Calculated properties

Within DFT (r2SCAN), TaVNbRu (space group P4mm) (on the lattice of TaVMoRu) (remark: without LO-TO splitting) is found to have a highest zone-center phonon of 301 cm⁻¹.
Within SevenNet-l3i5 (machine-learned potential), HfRh₂Ni intermetallic (space group P4/mmm) is found to have a formation energy of -0.73 eV per atom.
Within PET-OMAD-S (machine-learned potential), InGeSb (space group R3̄m) (remark: without LO-TO splitting) is found to have a highest zone-center phonon of 212 cm⁻¹.
Within DFT (r2SCAN), Fe4Al3 (space group I4/mmm) is found to have a magnetic moment of 1.33 μB per atom.
Within SOGGA11, the mercury zinc telluride Hg₃ZnTe₄ (space group Amm2) (external pressure of 1 GPa) is found to have a volume of 35.5 Å³ per atom.
the palladium platinum germanide Pd₃PtGe₄ (space group Pm) was studied in r2SCAN+SOC (remark: doubtful: it includes the strain energy of another functional's geometry), where its formation energy equals -0.43 eV per atom.
Measurements on unstrained Ag (Fm-3m) find a volume of 16.87 Å³/atom (diffraction). face-centered cubic Ag (biaxial ε_∥ = +1.5%, (111) plane) was studied in EAM (force field), where its volume equals 17.4 Å³ per atom.
the cesium yttrium oxide CsYO₂ (space group R3̄m) was studied in PET-MAD-S 1.6 (machine-learned potential), where its shear modulus (Hill average) equals 45.29 GPa, its Young's modulus (Hill average) equals 114.8 GPa, its elastic constant C11 equals 184.6 GPa, its elastic constant C12 equals 53.46 GPa, its elastic constant C13 equals 29.73 GPa and its elastic constant C33 equals 153.9 GPa.